DFT results

DFT (LDA) predicts that boron phosphide [#194] has a density of states within about 0.2 eV of the Fermi level of 0.264 states/eV per atom and a mean Fermi velocity of 10.32 10⁵ m/s.

r2SCAN+rVV10 gives PdPtSi2 [P21/m] (on the lattice of PdNiSi2) a density of states within about 0.2 eV of the Fermi level of 0.217 states/eV per atom.

DFT-PBEsol gives the tantalum niobium phosphide TaNbP2 [#25] (remark: doubtful) a density of states within about 0.2 eV of the Fermi level of 0.098 states/eV per atom.

DFT (r2SCAN) gives C1b MnPtSb a density of states within about 0.2 eV of the Fermi level of 0.301 states/eV per atom, a mean Fermi velocity of 8.150 10⁵ m/s, a spin polarisation near the Fermi level of 41.96 % and a largest spin moment on one atom of 4.118 μB. Experimentally, it has an ordered moment of 4.02 μB (for Mn, the spin part alone, by x-ray magnetic circular dichroism).

DFT-PBEsol gives Ta2Nb2AsP3 [#8] ((010) in-plane biaxial strain of -1.2%) (remark: doubtful) a density of states within about 0.2 eV of the Fermi level of 0.124 states/eV per atom.

DFT-PBEsol predicts that PbReS2Se2 [#156] has a density of states within about 0.2 eV of the Fermi level of 0.768 states/eV per atom.

DFT (r2SCAN) gives BiAlPAs [Pmm2] (on the lattice of InAlPAs) a density of states within about 0.2 eV of the Fermi level of 0.165 states/eV per atom and a mean Fermi velocity of 6.318 10⁵ m/s.

DFT-PBE predicts that the bismuth ruthenium aluminum oxide Bi2RuAlO6 [#146] (at the lattice parameters of Bi2RuFeO6) has a density of states within about 0.2 eV of the Fermi level of 0.459 states/eV per atom, a spin polarisation near the Fermi level of -95.92 % and a largest spin moment on one atom of 0.576 μB.

LAK gives MgZnGeSb2 [#187] (under 0.5 GPa) a density of states within about 0.2 eV of the Fermi level of 0.335 states/eV per atom.

DFT-PBEsol gives Bi2SbTe3 [#164] a density of states within about 0.2 eV of the Fermi level of 0.570 states/eV per atom, a shear modulus (Hill average) of 15.97 GPa, a Young's modulus (Hill average) of 43.31 GPa, an elastic constant C11 of 89.54 GPa, an elastic constant C12 of 44.81 GPa and an elastic constant C13 of 41.81 GPa.

DFT-PBEsol predicts that FePd3PtNi3 [P-4m2] has a density of states within about 0.2 eV of the Fermi level of 1.082 states/eV per atom, a spin polarisation near the Fermi level of -53.40 % and a largest spin moment on one atom of 3.000 μB.

DFT (LDA) predicts that C15 ScAl2 ((001) in-plane biaxial strain of +4.5%) has a density of states within about 0.2 eV of the Fermi level of 0.637 states/eV per atom, an energy relative to the unstrained cell of 44.49 meV/atom and a mean in-plane stress, positive in tension of 8.389 GPa.

DFT-PBEsol gives the zirconium titanium tungsten silicide Zr2TiWSi4 [#25] a density of states within about 0.2 eV of the Fermi level of 0.445 states/eV per atom.

DFT-PBE predicts that 1T-rhodium ditelluride has a density of states within about 0.2 eV of the Fermi level of 0.566 states/eV per atom, a mean Fermi velocity of 5.979 10⁵ m/s, a Drude plasma energy (mean over directions) of 5.040 eV, a Drude plasma energy (in the basal plane) of 5.504 eV, a Drude plasma energy (along c) of 3.951 eV and a resistivity times mean free path, ρλ (mean over directions) of 13.11 10⁻¹⁶ Ω m².

r2SCAN+SOC gives the molybdenum ruthenium nitride MoRuN [#119] a density of states within about 0.2 eV of the Fermi level of 0.787 states/eV per atom.

LAK predicts that TaNbCN [#160] has a density of states within about 0.2 eV of the Fermi level of 0.275 states/eV per atom and a mean Fermi velocity of 7.979 10⁵ m/s.

rVV10 predicts that gold has a density of states within about 0.2 eV of the Fermi level of 0.302 states/eV per atom, a mean Fermi velocity of 13.05 10⁵ m/s, a shear modulus (Hill average) of 16.28 GPa, a Young's modulus (Hill average) of 46.90 GPa, an elastic constant C11 of 143.6 GPa and an elastic constant C12 of 124.9 GPa. When it is measured, the shear modulus is 27.8 GPa (298 K), the Young's modulus is 80 GPa, the C11 is 192.3 GPa (fcc, 298 K) and the C12 is 157 GPa (single crystal, 298 K, adiabatic).

rev-vdW-DF2 predicts that SnHgSTe [#31] has a density of states within about 0.2 eV of the Fermi level of 0.107 states/eV per atom.

DFT-PBE predicts that W2MoGe3Si3 [Cm] (-1.5% biaxial strain in the (001) plane) has a density of states within about 0.2 eV of the Fermi level of 0.153 states/eV per atom, an energy relative to the unstrained cell of 9.845 meV/atom and a mean in-plane stress, positive in tension of -7.263 GPa.

LDA (VWN) gives Ta2AsP [#187] (+1% strain applied along the [11-20] axis) a density of states within about 0.2 eV of the Fermi level of 0.166 states/eV per atom.

DFT-PBEsol predicts that SnSiGe2 [#156] has a density of states within about 0.2 eV of the Fermi level of 0.070 states/eV per atom.

revPBE gives WC-type niobium nitride a density of states within about 0.2 eV of the Fermi level of 0.114 states/eV per atom.

LAK gives Ag6InSn intermetallic [#123] (remark: doubtful) a density of states within about 0.2 eV of the Fermi level of 0.344 states/eV per atom.

r2SCAN+D3(BJ) predicts that NbPtS2Se2 [#156] has a density of states within about 0.2 eV of the Fermi level of 0.397 states/eV per atom.

DFT (LDA) gives body-centered cubic tantalum a density of states within about 0.2 eV of the Fermi level of 1.374 states/eV per atom and a mean Fermi velocity of 5.872 10⁵ m/s.

DFT-PBEsol predicts that rock-salt mercury telluride has a density of states within about 0.2 eV of the Fermi level of 0.568 states/eV per atom, a mean Fermi velocity of 8.652 10⁵ m/s, a shear modulus (Hill average) of 19.60 GPa, a Young's modulus (Hill average) of 53.01 GPa, an elastic constant C11 of 99.18 GPa and an elastic constant C12 of 40.06 GPa. Experimentally, HgTe (F-43m) has a shear modulus of 14.7 GPa and a Young's modulus of 39.4 GPa (290 K, Hill average from single-crystal stiffnesses).

DFT-PBE predicts that MoRu2 intermetallic [#227] has a density of states within about 0.2 eV of the Fermi level of 1.417 states/eV per atom.

DFT-PBE gives TiNbGe2Si2 [#22] (+1% strain applied along the [010] axis) a density of states within about 0.2 eV of the Fermi level of 0.302 states/eV per atom, an energy relative to the unstrained cell of 1.267 meV/atom and a uniaxial stress, positive in tension of 2.486 GPa.

DFT (LDA) predicts that CoAgSi2 [Pmn21] has a density of states within about 0.2 eV of the Fermi level of 0.393 states/eV per atom.

rSCAN gives YGa2 intermetallic [#191] a density of states within about 0.2 eV of the Fermi level of 0.365 states/eV per atom and a mean Fermi velocity of 6.951 10⁵ m/s.

PW91 gives L10 MnGa (under 3 GPa) a density of states within about 0.2 eV of the Fermi level of 0.460 states/eV per atom, a mean Fermi velocity of 5.233 10⁵ m/s, a spin polarisation near the Fermi level of -26.00 % and a largest spin moment on one atom of 2.495 μB.

DFT (LDA) gives IrNiGeSi [#31] (at the lattice parameters of IrPtGeSi) a density of states within about 0.2 eV of the Fermi level of 0.231 states/eV per atom.